In experiments on WSi2 (I4/mmm), the highest zone-centre phonon is 450 cm⁻¹ (film, Raman scattering). MACE-MPA-0 (machine-learned potential) predicts that hexagonal WSi2 [P6_222] (-1% [1-100] uniaxial strain) (remark: without LO-TO splitting) has a highest Γ-point phonon frequency of 431 cm⁻¹.
DFT (PBEsol) gives SnMgO3 [Pnma] (remark: without LO-TO splitting) a highest Γ-point phonon frequency of 691 cm⁻¹.
PET-MAD-S 1.6 (machine-learned potential) predicts that AlGaAg2O4 [P-3m1] (remark: without LO-TO splitting) has a highest Γ-point phonon frequency of 741 cm⁻¹.
optB88-vdW predicts that B1 HfN (applied [110]–[001] shear of +5.4%) (remark: without LO-TO splitting) has a highest Γ-point phonon frequency of 489 cm⁻¹.
hybrid DFT (HSE06) gives Ga2Li2Se3Te [C2] (remark: without LO-TO splitting) a highest Γ-point phonon frequency of 336 cm⁻¹.
As measured, HgI (I4/mmm) has a highest zone-centre phonon of 194 cm⁻¹ (Raman and infrared spectroscopy). r2SCAN+D3(BJ) predicts that HgI [Cmme] (remark: doubtful: it relaxed to a cell whose proportions differ from the given one's by over 8%; without LO-TO splitting) has a highest Γ-point phonon frequency of 138 cm⁻¹.
PET-OMAD-S (machine-learned potential) gives Ag4Pd2Ca [I4/mmm] (remark: without LO-TO splitting) a highest Γ-point phonon frequency of 229 cm⁻¹.
DFT (PBEsol) predicts that Hg8S6TeSe [Pm] (remark: without LO-TO splitting) has a highest Γ-point phonon frequency of 274 cm⁻¹.
EAM (force field) gives D022 Ni3W (remark: without LO-TO splitting) a highest Γ-point phonon frequency of 299 cm⁻¹.
hybrid DFT (HSE06) predicts that RuTi5 [Cmmm] (remark: without LO-TO splitting) has a highest Γ-point phonon frequency of 268 cm⁻¹.
SevenNet-l3i5 (machine-learned potential) predicts that AgBaAsSe3 [P2_1/m] (remark: without LO-TO splitting) has a highest Γ-point phonon frequency of 239 cm⁻¹.
r2SCAN+rVV10 predicts that MoNbSe3Te [P3m1] (remark: without LO-TO splitting) has a highest Γ-point phonon frequency of 336 cm⁻¹.
r2SCAN+D3(BJ) predicts that 1T-NbSe2 [P-3m1] (-0.75% uniaxial strain along [1-100]) (remark: without LO-TO splitting) has a highest Γ-point phonon frequency of 312 cm⁻¹.
DFT (r2SCAN) gives LaHfIr2 [P4/mmm] (remark: without LO-TO splitting) a highest Γ-point phonon frequency of 175 cm⁻¹.
SOGGA gives MgBaTe2 [Cmcm] (remark: without LO-TO splitting) a highest Γ-point phonon frequency of 286 cm⁻¹.
SOGGA11 predicts that AlInN2 [P-4m2] (+3% uniaxial strain along [100]) (remark: without LO-TO splitting) has a highest Γ-point phonon frequency of 620 cm⁻¹.
DFT (r2SCAN) predicts that WInAlO6 [P312] (ε_biax = +1% in the (10-10) plane) (remark: without LO-TO splitting) has a highest Γ-point phonon frequency of 836 cm⁻¹.
WC predicts that MgZrIrCu [F-43m] (remark: without LO-TO splitting) has a highest Γ-point phonon frequency of 288 cm⁻¹.
MACE-MPA-0 (machine-learned potential) predicts that AuFe4Hf [F-43m] (remark: without LO-TO splitting) has a highest Γ-point phonon frequency of 224 cm⁻¹.
hybrid DFT (HSE06) gives Ba2CaAl [P4mm] (remark: without LO-TO splitting) a highest Γ-point phonon frequency of 189 cm⁻¹.
DFT (PBEsol) predicts that AuRhLa2C [P4/mmm] (remark: without LO-TO splitting) has a highest Γ-point phonon frequency of 739 cm⁻¹.
Experiment gives AuCN (P6mm) a highest zone-centre phonon of 2236 cm⁻¹ (powder, infrared spectroscopy). PET-MAD-S 1.6+D3(BJ) (machine-learned potential) gives AuCN [R3m] (remark: without LO-TO splitting) a highest Γ-point phonon frequency of 2058 cm⁻¹.
DFT (r2SCAN) gives InIr3 [Pm-3m] (with the lattice vectors of Pt3In) (remark: without LO-TO splitting) a highest Γ-point phonon frequency of 179 cm⁻¹.
DFT (LDA) predicts that AuMoHf2 [P4/mmm] (remark: without LO-TO splitting) has a highest Γ-point phonon frequency of 202 cm⁻¹.